Simulation summary

Au2Re3Se6 [C2/c] by r2SCAN meta-GGA → V/N 25 A^3/atom
AuAlI4 [I-4] by r2SCAN+rVV10 → ρ 5.44 g/cc, energy relative to competing phases 28 meV/atom, cohesive energy per atom 2.70 eV per atom
La2Ru2Ge2N [P-4m2], no spin by r2SCAN meta-GGA → ρ 7.52 g/cc, cohesive energy per atom 5.45 eV per atom, total density of states (TDOS) at EF 0.598 per eV per atom
(11-20) LaPd2In surface [P6_3/mmc] by r2SCAN meta-GGA → surface formation energy 1.1 J/m²
(O, Ti)-codoped Σ5(210) GB in Cu by DFT (PBE) → ideal work of adhesion 1.69 J/m², energy of segregation -1.93 eV per solute, segregation energy of the most weakly bound segregant -2.62 eV, GB expansion 1.07 Å
Ba(BrO3)2 [C2/c] by r2SCAN meta-GGA → net magnetization 0.0 μB/atom
VO(AsO4) [P4/n] by r2SCAN+rVV10 → heat of formation -1.9 eV per atom
Zr9Ni8 [Immm] by r2SCAN meta-GGA → V/N 17 A^3/atom
(10-10) gamma-MoC surface by RPBE → DFT-RPBE N2 dissociation barrier starting from the gas-phase molecule 0.40 eV, RPBE energy barrier for N2 dissociation from the molecularly adsorbed state 1.27 eV, RPBE energy of the N2 dissociation transition state relative to the gas-phase molecule and clean surface 0.40 eV, non-dissociative N2 adsorption energy with the RPBE functional -0.86 eV, RPBE dissociative adsorption energy of N2 (adjacent fragments) -0.77 eV
Li2Ba2Ta3O10 [I4/mmm], no spin by r2SCAN meta-GGA → V/N 13 A^3/atom
CeRu2C2 [Fddd] by r2SCAN meta-GGA → net magnetization 0.0 μB/atom
tetragonal CsN3 [I4/mcm] by r2SCAN+rVV10 → net magnetization 0.0 μB/atom
BaSi [I4_1/amd] by DFT (PBE) → V/N 32 A^3/atom; vs measured: BaSi (Cmcm): volume = 30.97 Å³/atom (diffraction)
α-TiNI [Pmmn] by vdW-DF3-opt2 → ρ 5.06 g/cc, energy relative to competing phases 28 meV/atom, total density of states (TDOS) at EF 0.02 per eV per atom
H in Rh containing 1000 ppm Ti at 145 °C and +1.5 GPa by PBE with harmonic transition-state theory and trapping (remark: positive pressure is hydrostatic tension) → log10 of the apparent diffusivity in m²/s -12.01, log10 of the permeability P in mol m^-1 s^-1 Pa^-0.5 -14.72
Ca(N3)2 [Fddd] by r2SCAN meta-GGA → V/N 13 A^3/atom